Simulation summary

Ag4CaBi2 (No. 166) was studied in r2SCAN+D3(BJ), where its V/N equals 23 Å^3/atom. Within DFT-r2SCAN, YScO4 (No. 8) (-1% (010) biaxial strain) (remark: without LO-TO splitting) is found to have an ω_max(Γ) of 919 cm-1. SnHgSe2 (No. 186) was studied in rVV10, where its m_h* (harmonic average over directions) equals 0.477 m_0, its Voigt–Reuss–Hill shear modulus equals 6.13 GPa, its VRH-averaged elastic modulus E equals 16.87 GPa, its second-order elastic constant C11 equals 36.42 GPa and its second-order elastic constant C12 equals 19.45 GPa. Within DFT-r2SCAN, Pb2Sn2SSe3 (Pmm2) is found to have a lowest ω_opt(Γ) (< 0 if imaginary) of -109.9 cm-1. VPd2 (Immm) (-1.6% uniaxial strain along [001]) was studied in DFT-HSE06, where its mean density of states in a window of roughly ±0.2 eV centred on E_F equals 0.625 states/eV per atom, its Fermi velocity averaged over the Fermi surface equals 5.403 10⁵ m/s, its strain energy equals 1.702 meV per atom and its axial stress under uniaxial loading (tensile positive) equals -2.621 GPa. InGaSTe2 (No. 9) was studied in DFT-PBEsol (remark: doubtful), where its static relative permittivity equals 13. Within DFT-HSE06, MgSnO3 (magnesium metastannate) (No. 62) (in the CdSnO3 lattice) is found to have a calculated smallest direct gap of 3.165 eV. Within WC, SiSO (No. 24) is found to have a V/N of 18 Å^3/atom. Within PET-MAD-S 1.6 (machine-learned potential), Au2AgCd (No. 123) is found to have a max. Γ phonon freq. (computed cell) of 146.4 cm-1. Ag3TiAl4 (No. 123) was studied in DFT-r2SCAN (remark: without LO-TO splitting), where its ω_max(Γ) equals 302 cm-1. Within PET-MAD-S 1.6 (machine-learned potential), Y2LuGaN (No. 123) is found to have an enthalpy of formation of -1.2 eV atom⁻¹. Within DFT (LDA), rock salt scandium monoselenide (No. 225) (+0.75% (110) biaxial strain) is found to have a V/N of 19 Å^3/atom. Measurements on unstrained ScSe (Fm-3m) find a volume of 20.09 Å³/atom (diffraction). Within rVV10, GaTe (gallium telluride) (No. 166) (under uniaxial strain of +0.75% in the [11-20] direction) (remark: without LO-TO splitting) is found to have an ω_max(Γ) of 265 cm-1. Experiment gives unstrained GaTe (C2/m) a highest zone-centre phonon of 284 cm⁻¹ (Raman scattering). CaLa2TiO6 (R-3) was studied in MACE-MPA-0 (machine-learned potential), where its lowest ω_opt(Γ) (< 0 if imaginary) equals 42.28 cm-1. CoZrF6 (cobalt hexafluorozirconate) (No. 148) was studied in PBEsol+U, where its magnetization M equals 0.4 Bohr magnetons per atom. HfTiMoCu (No. 216) was studied in r2SCAN+rVV10, where its mean density of states in a window of roughly ±0.2 eV centred on E_F equals 0.721 states/eV per atom and its Fermi velocity averaged over the Fermi surface equals 3.908 10⁵ m/s.